| crystal | symmetry | experiment | functional | atomic volume [Å³ per atom] |
|---|---|---|---|---|
| monoclinic Ga₂CoMg | P2₁/c | - | r2SCAN | 14.9 |
| tetragonal vanadyl phosphate (VPO₅) | P4/nmm | VPO5 (Pnma): volume 11.87 Å³/atom (diffraction) | r2SCAN+D3(BJ) | 11.4 |
| rhombohedral Ni₂CoSr | R3̄m | - | PBEsol | 17.8 |
| monoclinic Ni₂Os₂Y₄SiGe₇ | Cm | - | PET-OMat-S (machine-learned potential) | 18.8 |
| LaYMg6 | P4/mmm | - | HSE12 | 25.4 |
| Rb3NbSe2Te2 | Fmm2 | - | LDA | 36.0 |
| trigonal BeBaPH | P3m1 | - | HSE06 | 17.1 |
| Mg2Y3In | P4/mmm | - | PBEsol | 26.2 |
| tetragonal SnBe₂Li₄Ge | P4̄m2 | - | PBEsol | 13.3 |
| tetragonal In₂ZnLa₃ | P4/mmm | - | PBEsol | 28.0 |
| triclinic TiSn₂Te₃Se₃ | P1 | - | rev-vdW-DF2 | 28.0 |
| hexagonal ZnAg₄Sr | P6̄m2 | - | HSE06 | 21.8 |